## TiSiO4 (C2), Ta substituting for Ti, 1 in 6
optB88-vdW results
theoretical widest DOS gap near the Fermi level E_F: 3.891 eV
theoretical energy gap between occupied and unoccupied states: 0.000 eV

## Mg5ZnO6 (Cmmm), Na_Mg (site 3 of 3), 1 in 20
PBEsol results
theoretical widest DOS gap near the Fermi level E_F: 3.045 eV
theoretical energy gap between occupied and unoccupied states: 0.000 eV

## beta-Si3N4 (P63/m), C substituting for N (site 2 of 2), 6.25% C
HSE06@PBE results
theoretical widest DOS gap near the Fermi level E_F: 3.126 eV
theoretical energy gap between occupied and unoccupied states: 1.919 eV
net spin magnetic moment per cell: 1 μ_B
highest spin moment of any atom: 0.226 μ_B
measured: undoped Si3N4 (c (cubic), Fd-3m): band gap 4.8 eV

## Sn3Ge2SiN8 (Pm)
HSE06@PBE results
theoretical widest DOS gap near the Fermi level E_F: 2.167 eV
theoretical energy gap between occupied and unoccupied states: 2.167 eV

## SiGe (Cm)
WC results
theoretical widest DOS gap near the Fermi level E_F: 0.513 eV
theoretical energy gap between occupied and unoccupied states: 0.513 eV
measured: Si0.5Ge0.5 (alloy, amorphous): optical gap 1.43 eV (film, hydrogenated a-Si,Ge:H, about 50 at.% Ge, magnetron sputtered, Tauc plot)

## Ge2SnSiO8 (Immm)
r²SCAN results
theoretical widest DOS gap near the Fermi level E_F: 2.670 eV
theoretical energy gap between occupied and unoccupied states: 2.670 eV

## In2Ga2SSe3 (P3m1), neutral Se_S, 32-atom cell
PBE0@PBE results
theoretical widest DOS gap near the Fermi level E_F: 1.845 eV
theoretical energy gap between occupied and unoccupied states: 1.845 eV

## Cu3TeS3Cl (R3m), under +0.8% of biaxial strain in the (0001) plane
WC results
theoretical widest DOS gap near the Fermi level E_F: 0.627 eV
theoretical energy gap between occupied and unoccupied states: 0.627 eV

## AlPO4 (aluminum phosphate) (I-4), neutral Va_P, under -1% of biaxial strain in the (001) plane, 48-atom cell
HSE06@PBE results
remark: doubtful
theoretical widest DOS gap near the Fermi level E_F: 3.028 eV
measured: undoped AlPO4 (phase not stated): optical gap 8.1 eV

## In3P2As (I-4m2), neutral O_i, 30-atom cell
HSE06@PBE results
theoretical widest DOS gap near the Fermi level E_F: 0.752 eV
theoretical energy gap between occupied and unoccupied states: 0.752 eV

## LuSi2TaO8 (I-4)
HSE06@PBE results
theoretical widest DOS gap near the Fermi level E_F: 5.357 eV
theoretical energy gap between occupied and unoccupied states: 5.357 eV

## Sn4S5Se3 (Pm), neutral Va_Se (site 1 of 3), 24-atom cell
HSE06@PBE results
theoretical widest DOS gap near the Fermi level E_F: 0.726 eV
theoretical energy gap between occupied and unoccupied states: 0.726 eV
measured: undoped SnS1.25Se0.75 (alloy, P-3m1): optical gap 1.71 eV (300 K, piezoreflectance)

## AlBAs2 (R3m)
PBE+SOC results
theoretical widest DOS gap near the Fermi level E_F: 0.345 eV
theoretical energy gap between occupied and unoccupied states: 0.345 eV

## 1T-hafnium disulfide (P-3m1), under -1% of biaxial strain in the (0001) plane
HSE06 results
theoretical widest DOS gap near the Fermi level E_F: 1.553 eV
theoretical energy gap between occupied and unoccupied states: 1.553 eV
measured: unstrained HfS2 (P-3m1): band gap 1.96 eV (indirect)

## SnHfO4 (Cmmm)
HSE06@PBE results
theoretical widest DOS gap near the Fermi level E_F: 4.197 eV
theoretical energy gap between occupied and unoccupied states: 4.197 eV

## CsKPtCl3Br3 (R3m)
vdW-DF-cx results
theoretical widest DOS gap near the Fermi level E_F: 1.605 eV
theoretical energy gap between occupied and unoccupied states: 1.605 eV

## CdMgTe2 (P3m1)
PBE results
theoretical widest DOS gap near the Fermi level E_F: 1.243 eV
theoretical energy gap between occupied and unoccupied states: 1.243 eV

## Al4Se3S (P3m1), Cd substituting for Al (site 2 of 4), 1 in 16
HSE06 results
theoretical widest DOS gap near the Fermi level E_F: 1.332 eV
theoretical energy gap between occupied and unoccupied states: 0.000 eV
net spin magnetic moment per cell: 0.966 μ_B
highest spin moment of any atom: 0.084 μ_B

## tetragonal zirconia, La_Zr, 1 in 8
PBE results
theoretical widest DOS gap near the Fermi level E_F: 4.018 eV
theoretical energy gap between occupied and unoccupied states: 0.000 eV
measured: undoped ZrO2 (tetragonal, P42/nmc): band gap 5.8 eV

## O3-sodium chromite (R-3m), F_O, 1 in 14
HSE06 results
remark: not the ground state
theoretical widest DOS gap near the Fermi level E_F: 2.675 eV
theoretical energy gap between occupied and unoccupied states: 0.912 eV
net spin magnetic moment per cell: 22 μ_B
highest spin moment of any atom: 3.156 μ_B

## B6P5As (Cm), Si_P (site 5 of 5), 6.67% Si
GFN1-xTB (tight binding) results
theoretical widest DOS gap near the Fermi level E_F: 1.782 eV
theoretical energy gap between occupied and unoccupied states: 0.000 eV

## rock-salt BaO (Fm-3m)
LAK results
theoretical widest DOS gap near the Fermi level E_F: 2.468 eV
theoretical energy gap between occupied and unoccupied states: 2.468 eV
measured: band gap 3.98 eV (NaCl structure, 2 K, direct, at X)

## CdMg3O4 (Amm2), In_Cd, 1 in 4
PBEsol results
theoretical widest DOS gap near the Fermi level E_F: 1.682 eV
theoretical energy gap between occupied and unoccupied states: 0.000 eV

## B2NP (Cm), O_N (site 2 of 3), 1 in 6
PBE results
theoretical widest DOS gap near the Fermi level E_F: 0.570 eV
theoretical energy gap between occupied and unoccupied states: 0.000 eV

## delafossite YCuO2 (R-3m), Pb substituting for Cu, 1 in 7
PBEsol results
theoretical widest DOS gap near the Fermi level E_F: 1.606 eV
theoretical energy gap between occupied and unoccupied states: 0.000 eV
measured: undoped YCuO2 (phase not stated): optical gap 3.5 eV

## In5AlP4As2 (P3m1), neutral Al_In (site 4 of 5), 36-atom cell
r²SCAN results
theoretical widest DOS gap near the Fermi level E_F: 1.117 eV
theoretical energy gap between occupied and unoccupied states: 1.117 eV

## WMoSeTe3 (P3m1), neutral Li_i, 24-atom cell
PBE results
theoretical widest DOS gap near the Fermi level E_F: 0.711 eV
theoretical energy gap between occupied and unoccupied states: 0.000 eV

## CdZn5STe5 (P3m1)
r²SCAN results
theoretical widest DOS gap near the Fermi level E_F: 0.668 eV
theoretical energy gap between occupied and unoccupied states: 0.668 eV

## InAlPAs (Pmm2), Pb_In, 12.5% Pb
PBE results
theoretical widest DOS gap near the Fermi level E_F: 0.592 eV
theoretical energy gap between occupied and unoccupied states: 0.000 eV

## RbKSn2O3 (R-3m), under +1% of biaxial strain in the (0001) plane (on the ordered crystal's own axes)
PBEsol results
theoretical widest DOS gap near the Fermi level E_F: 0.956 eV
theoretical energy gap between occupied and unoccupied states: 0.956 eV

## Mo2SSe3 (P3m1)
HSE06 results
theoretical widest DOS gap near the Fermi level E_F: 1.181 eV
theoretical energy gap between occupied and unoccupied states: 1.181 eV

## hafnon (hafnium silicate), neutral Si_Hf, 36-atom cell
PBE results
theoretical widest DOS gap near the Fermi level E_F: 3.242 eV
theoretical energy gap between occupied and unoccupied states: 3.242 eV
measured: undoped HfSiO4 (amorphous): band gap 6.0 eV